Computed values

When PbNi2Br6 in P-31m, #162 is calculated with DD-r2SCANH, the net magnetic moment is 0.4 μB/atom.

When V2NbGa2 in P4/mbm (-2.4% uniaxial strain along [110]) is calculated with SevenNet-0 (machine-learned potential) (remark: doubtful: it relaxed to a cell whose proportions differ from the given one's by over 8%), the volume is 15 Å³/atom.

We ran TM on Co2NiIn3 in P4/mmm, #123 (remark: doubtful: it includes the strain energy of another functional's geometry) and found that its formation energy is 0.0 eV/atom.

We ran DD-RSH-CAM on ScGaWO6 in P-31c, #163 and found that its calculated smallest direct gap is 5.020 eV.

We ran DFT-PBEsol on Ti2MnRh2PdGa2 in P-4m2, #115 and found that its bulk modulus is 208 GPa.

We ran QSGW on ZnTe in P6422, #181 and found that its calculated band gap is 1.8 eV. Measurements on ZnTe (cubic, F-43m) find a band gap of 2.2 eV (298 K).

We ran DFT-PBEsol on Ir7Sn in Fm-3m, #225 (+0.8% uniaxial strain along [110]) and found that its volume is 15 Å³/atom.

We ran DFT-r2SCAN on InGaMgSe4 in R3m, #160 and found that its formation energy is -0.8 eV/atom.

We ran DFT-r2SCAN on TiAg2Al5 in I4/mmm (on the lattice of TiCo2Al5) and found that its bulk modulus is 219 GPa.

When ordered YTe0.5S0.5 in P63/mmc, #194 is calculated with DFT (LDA) (remark: without LO-TO splitting), the highest zone-center phonon frequency is 334 cm-1.

When Ti3NbZn8 in P3m1, #156 is calculated with PET-OMat-S (machine-learned potential), the lowest optical phonon at the zone centre (negative if imaginary) is 83.18 cm⁻¹.

We ran DFT-PBEsol on TiRu7 in Fm-3m, #225 and found that its volume is 14 Å³/atom.

We ran r2SCAN+D3(BJ) on CuAu-ordered CuInS2 in P-4m2 (+0.8% biaxial strain in the (001) plane) and found that its volume is 21 Å³/atom. Measurements on unstrained CuInS2 (I-42d) find a volume of 21.20 Å³/atom (diffraction).

We ran SOGGA11 on Rh4CuAl5 in P4/mmm, #123 (+2.4% biaxial strain in the (001) plane, other dimensions held) (remark: doubtful) and found that its density of states within about 0.2 eV of the Fermi level is 0.345 states/eV per atom.

When BaSrAgBi in F-43m, #216 is calculated with DFT-PBEsol, the shear modulus (Hill average) is 19.29 GPa, the Young's modulus (Hill average) is 48.55 GPa, the elastic constant C11 is 62.39 GPa, the elastic constant C12 is 19.01 GPa, the elastic constant C44 is 17.84 GPa and the Poisson's ratio (Hill average) is 0.258.

We ran PET-OMat-S (machine-learned potential) on Cs2TiClBr5 in I4mm and found that its formation energy is -1.7 eV/atom.

When TaNb2MoC4 in Cm, #8 is calculated with PET-OMat-S (machine-learned potential), the volume is 11 Å³/atom.

When V2Mn3CoSi2 in R3m, #160 is calculated with SG4, the volume is 11 Å³/atom.

We ran MS-B86bl on TiTaRh5Pt in Pmm2, #25 and found that its volume is 14 Å³/atom.

We ran v2-sregTM on GeCPb6 in Cmm2 (remark: doubtful) and found that its density of states within about 0.2 eV of the Fermi level is 0.335 states/eV per atom.

We ran PET-OMat-S (machine-learned potential) on SrPdNiGa5 in Imm2, #44 and found that its bulk modulus is 69 GPa.

We ran DFT-PBEsol on VFe5Cu2 in I4/mmm, #139 (remark: doubtful) and found that its density of states within about 0.2 eV of the Fermi level is 1.000 states/eV per atom, its spin polarisation near the Fermi level is -36.92 % and its largest spin moment on one atom is 2.263 μB.

When AuSbSe in C2/m, #12 (on the lattice of AuSbTe) is calculated with DFT-HSE06, the density of states within about 0.2 eV of the Fermi level is 0.118 states/eV per atom.

When Hf3Cr2C4N in R3m, #160 is calculated with MACE-MPA-0 (machine-learned potential), the lowest optical phonon at the zone centre (negative if imaginary) is 71.72 cm⁻¹.

When W3CrO12 in Cm (at 20 GPa) is calculated with rev-vdW-DF2 (remark: doubtful), the hole mass (harmonic mean over directions) is 1.524 m_e.

When TiTaRe3 in Fmm2 (-1.2% biaxial strain in the (001) plane) is calculated with DFT-r2SCAN, the lattice constant a is 3.088 Å, the lattice constant b is 4.466 Å, the lattice constant c is 22.12 Å, the density is 17.15 g/cm³, the mean distance to the nearest neighbour is 2.675 Å and the shortest distance from Ta to its first shell of neighbours is 2.715 Å.

We ran DFT-PBEsol on Fe3Cu4 in R3, #146 (+4.5% biaxial strain in the (10-10) plane, other dimensions held) (remark: doubtful) and found that its energy relative to the unstrained cell is 49.43 meV/atom.

We ran DFT-HSE06 on Mg4Zn4S7Se in P3m1, #156 and found that its lattice constant a is 3.941 Å, its lattice constant c is 25.83 Å, its density is 3.165 g/cm³, its mean distance to the nearest neighbour is 2.388 Å, its shortest distance from Se to its first shell of neighbours is 2.498 Å and its longest distance from Se to its first shell of neighbours is 2.569 Å.

When Y3AgPd2Si2Ge in Amm2, #38 (+1% uniaxial strain along [100]) is calculated with BLYP, the density of states within about 0.2 eV of the Fermi level is 0.576 states/eV per atom.

When La2Ni4PdSi3 in P-4m2, #115 is calculated with SevenNet-l3i5 (machine-learned potential), the elastic constant C44 is 21.20 GPa, the Poisson's ratio (Hill average) is 0.398, the longitudinal speed of sound in a polycrystal is 4.647 km/s, the transverse speed of sound in a polycrystal is 1.916 km/s and the elastic Debye temperature is 254.6 K.

When SnCdSSe in P2/m (-2.4% biaxial strain in the (001) plane, other dimensions held) is calculated with DFT-r2SCAN, the energy relative to the unstrained cell is 13.84 meV/atom and the mean in-plane stress, positive in tension is -3.856 GPa.

We ran r2SCAN-L on Sc2Rh6B in Fm-3m and found that its formation energy is -0.7 eV/atom.